{"compound": "KAgH2O2", "space_group": "Pma2, no. 28", "method": "DFT (LDA)", "calculated smallest valence-to-conduction band gap at the same k-point [eV]": 1.289}
{"compound": "ZrSiO4", "space_group": "P2/c", "method": "DFT-HSE06", "calculated bandgap energy [eV]": 5.14, "expt.": "ZrSiO4 (body-centred tetragonal, I41/amd): band gap = 6.5 eV (approximate experimental value)"}
{"compound": "In2GaN3", "space_group": "P3m1, no. 156", "method": "DFT-PBEsol", "volume [Å^3/atom]": 14.1}
{"compound": "GaS", "space_group": "R3m", "system": "on the lattice of GaSe", "method": "PET-MAD-S 1.6+D3(BJ) (machine-learned potential)", "remark": "without LO-TO splitting", "ω_max(Γ) [1/cm]": 333, "expt.": "GaS (3-layer polytype, R3m): highest zone-centre phonon = 358.7 cm⁻¹ (nanostructure, Raman)"}